DFT results

| Formula | Symmetry | measured | Theory | Volume [Å3/atom] |
|---|---|---|---|---|
| LaAl | Cmcm | - | BLYP | 28.1 |
| half-Heusler TiNiSn | F-43m | volume 17.44 Å³/atom (diffraction) | PBE+D3 | 16.9 |
| NaCl-type ThS | - | volume 22.93 Å³/atom (diffraction) | PBE | 23.4 |
| linnaeite (Co$_{3}$S$_{4}$) | - | volume 14.84 Å³/atom (diffraction) | PBE | 14.3 |
| chalcopyrite CuInSe2 | I-42d | volume 24.29 Å³/atom (diffraction) | r²SCAN | 24.6 |
| nantokite (CuCl) | - | volume 19.90 Å³/atom (diffraction) | PBE+D3 | 19.0 |
| zincblende CuF | - | - | optB88-vdW | 14.2 |
| half-Heusler MnIrSn | - | volume 19.69 Å³/atom (diffraction) | r2SCAN+D3 | 19.0 |
| Sc$_{5}$Si$_{3}$ | P6$_{3}$/mcm | - | rev-vdW-DF2 | 19.3 |
| double perovskite Ba$_{2}$NiWO$_{6}$ | - | volume 13.11 Å³/atom (diffraction) | r2SCAN+D4 | 13.1 |
| willemite-type Zn$_{2}$GeO$_{4}$ | - | volume 13.41 Å³/atom (diffraction) | PBE | 13.9 |
| zinc-blende GaP | F-43m | volume 20.24 Å³/atom (diffraction) | r²SCAN | 20.3 |
| Ag$_{5}$IO$_{6}$ | R-3c | volume 13.63 Å³/atom (diffraction) | HSEsol | 13.2 |
| tetragonal Pt$_{2}$Si | - | volume 15.49 Å³/atom (diffraction) | PET-OMat (a learned potential that was trained on PBE), at its own relaxed structure and not DFT's | 15.7 |
| Be3Mn4Si3O12S | P-43n | volume 12.14 Å³/atom (diffraction) | rev-vdW-DF2 | 12.3 |
| AgAuTe4 | P2/c | volume 27.76 Å³/atom (diffraction) | PBE | 29.4 |